Compound; Symmetry; System; Method; Remark; Result; observed
cubic NaO₈Pd₆; Pm3̄, no. 200; -; r²SCAN; -; "mass density 7.40 g/cm³; energy relative to competing phases 36 meV/atom; cohesion energy 3.91 eV/atom; Fermi-level density of states 0.52 per eV per atom"; -
rhombohedral CaPaSb₂; R3̄m, no. 166; -; r²SCAN; -; heat of formation -0.95 eV/atom; -
monoclinic MgS₅Zn₄; P2₁, no. 4; -; r²SCAN; -; total magnetic moment per atom 0.00 Bohr magnetons per atom; -
hexagonal BiMgPd; P6₃/mmc, no. 194; (101̄1) surface; r²SCAN+rVV10; -; work function Φ 4.26 eV; -
cubic Au₃La₄NiPb₄; P4̄3m, no. 215; -; r²SCAN; -; theoretical band gap 0.00 eV; -
triclinic Ag₁₆Al₁₅ReS₂₄Te₈; P1, no. 1; no spin; r²SCANh; -; volume per atom 23.3 Å³/atom; -
monoclinic CrGa₂La₃O₉; C2, no. 5; -; r²SCAN+U; -; volume per atom 11.8 Å³/atom; -
monoclinic NaSe₄Ti; P2₁/c, no. 14; (110) surface; RPBE; relaxed again to a b axis 8% longer than its try's; RPBE-calculated hydrogen adsorption energy ΔE_H* 0.33 eV; -
U3Ni3Sb4; I-43d; -; PBEsol; -; heat of formation -0.39 eV/atom; -
CaFe4Pt2; P42/mnm; (110) surface; r²SCAN; -; surface energy 1.50 J m-2; -
Cs2NaYH6; Fm-3m; -; HSE06; -; total magnetic moment per atom 0.00 Bohr magnetons per atom; -
monoclinic As₂HfO₅; C2/c, no. 15; -; r²SCAN; -; volume per atom 14.3 Å³/atom; -
chalcopyrite CuS₂Tl; -; -; HSE06; -; heat of formation -0.31 eV/atom; formation enthalpy -93.59 kJ/mol (298 K, EMF with Cu4RbCl3I2 solid electrolyte)
tetragonal CoCuPt₂; P4/mmm, no. 123; -; r²SCAN; -; heat of formation -0.15 eV/atom; -
triclinic IrO₄₇Zr₂₄; P1, no. 1; -; r²SCAN; -; heat of formation -3.60 eV/atom; -
Sr6ZrO8; Fm-3m; (111) surface; r²SCAN; on (111), C next to Sr, H to O; CH₄ dissociated-state energy with the fragments next to each other (r2SCAN meta-GGA) -0.30 eV; -
tetragonal Ge₃KMn₅; P4/mmm, no. 123; -; r²SCAN; -; total magnetic moment per atom 1.28 Bohr magnetons per atom; -
hexagonal BiF₃; P6₃/mmc, no. 194; -; r²SCAN+D4; -; "mass density 9.14 g/cm³; energy relative to competing phases 270 meV/atom"; BiF3 (phase not stated): density 8.25 g/cm³ (293 K)
hexagonal Ge₃Sc₃Ti₂; P6₃/mcm, no. 193; -; PBEsol; -; heat of formation -0.85 eV/atom; -
tetragonal GaSbSe₂Zr₂; P4̄m2, no. 115; -; r²SCAN; -; heat of formation -1.12 eV/atom; -
tetragonal Ge₄Si₅Sn; I4̄, no. 82; (211) surface; r²SCAN; may be polar; surface energy 1.29 J m-2; -
Zr5TaC6; C2/c; -; r²SCAN; -; total magnetic moment per atom 0.00 Bohr magnetons per atom; -
Fe3GaGe2; P6/mmm; (11-21) surface; r²SCAN; -; work function Φ 4.45 eV; -
monoclinic Ge₂STe; P2₁/c, no. 14; -; r²SCAN+rVV10; -; "mass density 5.03 g/cm³; energy relative to competing phases 63 meV/atom; cohesion energy 3.55 eV/atom"; -